Computed values

| formula | symmetry | theory | result | measured |
|---|---|---|---|---|
| L21 Ru2TiGe | - | BEEF-vdW | unit-cell parameter a 6.092 angstrom | a = 6.034 Å (polycrystal, 300 K, powder X-ray diffraction) |
| NaLiHSiB3O8 | P21/c | MS2 | unit-cell parameter a 6.739 angstrom; unit-cell edge length b 13.832 angstrom; c-axis lattice parameter 7.663 angstrom; unit cell parameter beta 124.19 ° | - |
| galenobismutite (PbBi2S4) | - | OFR2 | unit-cell parameter a 11.703 angstrom; unit-cell edge length b 4.061 angstrom; c-axis lattice parameter 14.498 angstrom | a = 11.742, b = 4.081, c = 14.522 Å (diffraction, on the paper's own axes) |
| rocksalt lanthanum monoselenide | Fm-3m, cubic | revPBE+D3 | unit-cell parameter a 6.007 angstrom | a = 6.048 Å (diffraction) |
| Ca2Ge | Pnma | DFT (r2SCAN) | unit-cell parameter a 7.652 angstrom; unit-cell edge length b 4.834 angstrom; c-axis lattice parameter 9.007 angstrom | a = 7.734, b = 4.834, c = 9.069 Å (diffraction, on the paper's own axes) |
| ytterbium dichloride | Pbca, orthorhombic | SCAN | unit-cell parameter a 6.635 angstrom; unit-cell edge length b 13.084 angstrom; c-axis lattice parameter 6.861 angstrom | a = 6.7, b = 13.18, c = 6.96 Å (diffraction, on the paper's own axes) |
| CsCl-type CsBr | Pm-3m | AM05 | unit-cell parameter a 4.339 angstrom | a = 4.28 Å (CsCl type) |
| dithallium oxide | R-3m, rhombohedral | DFT-LDA | unit-cell parameter a 3.442 angstrom; c-axis lattice parameter 37.118 angstrom | a = 3.516, c = 37.67 Å (trigonal) |